First-principles data

When Sr₂CrSbO₆ (space group C2/m) (spiral magnetic structure, 120° turn angle) is calculated with HSE, the largest atomic spin magnetic moment is 2.818 μ_B and the E − E(FM start) is 1.461 meV per Cr atom. Experimentally, Sr2CrSbO6 (P-1) has an ordered moment of 2.368 μB (for Cr, 2 K, neutron powder diffraction).